Computed values

## YCl3 (P63/m), -0.8% [0001] uniaxial strain
PBEsol results
V/N: 23.0 Å3/atom
measured: unstrained YCl3 (C2/m): volume = 31.05 Å³/atom (diffraction)

## SrZrO3 (P4mm)
PBEsol results
V/N: 14.2 Å3/atom
measured: SrZrO3 (Pnma): volume = 13.79 Å³/atom (diffraction)

## ordered Ga0.75Al0.25As (Cm), (010)-plane biaxial strain: -3%
LDA results
V/N: 21.5 Å3/atom

## RuCoIrPtSi8 (Pmm2)
PBE results
V/N: 14.9 Å3/atom

## zinc-blende InSb
PET-OMat-S+D3(BJ) (machine-learned potential) results
V/N: 35.2 Å3/atom
measured: volume = 33.85 Å³/atom (diffraction)

## ordered Al1.5Ga0.5O3 (R3), (0001)-plane biaxial strain: -1%
PET-OMat-S (machine-learned potential) results
V/N: 8.9 Å3/atom

## MoPN3 (Amm2)
LDA results
V/N: 13.1 Å3/atom

## DyGd2Au2Ga9 (C2/m)
PBE+U results
V/N: 19.6 Å3/atom